First-principles data

formula, symmetry, case, theory, result, observed
K3Bi2P3O12, "C2/c, No. 15", -, r²SCAN, volume 14 Å³/atom, "volume = 14.39 Å³/atom (293 K, diffraction)"
CuGeO3 (copper germanate), "P21/m, No. 11", "(100)-oriented surface, alternative termination", r2SCAN+U+rVV10, surface energy 0.4 J/m2, -